Calculated properties

Crystal  Symmetry  System  Functional  Remark  Magnetic moment [μB per atom]  measured
brownmillerite-type FeScSr₂O₅  -  -  PBE+U  -  0.0  -
paramelaconite (Cu₄O₃)  -  -  WC  -  0.1  -
O3-NaNiO2  R-3m  -  DFT-PBE  -  0.2  -
CuFeRh2F12  P-1  -  DFT-PBE  -  0.4  -
RuHfBa₂O₆  P4/mmm  (001) biaxial strain, ε = +1.6%  DFT-r2SCAN  not the ground state  0.2  -
VTiO₄  -  two-dimensional (2D) nanosheet, uniaxial ΔL/L0 = -0.75% along the in-plane direction orthogonal to a shortest lattice vector  DFT-PBEsol  -  0.2  -
FeYCa₃O₆  R3̄c  -  PBE+U  -  0.0  -
H2MnO2  -  sheet, +2% biaxial strain in its plane  PW91  -  1.0  -
Cr₂FeO₄  Fd3̄m  (001) biaxial strain, ε = +2%  r²SCAN+rVV10  -  0.3  unstrained Cr2FeO4 (Fd-3m): saturation moment per atom = 0.1143 μB (powder)
Mn2Sb  P4/nmm  +2.25% shear strain between [001] and [110]  DFT-PBE  not the ground state  1.7  unstrained Mn2Sb (P4/nmm): saturation moment per atom = 0.553 μB (polycrystal, SQUID magnetometry)
rhombohedral double perovskite IrLaBa₂O₆  -  -  DFT-HSE06  -  0.2  -
AgCoSnO4  Imma  -  DFT-r2SCAN  -  0.0  -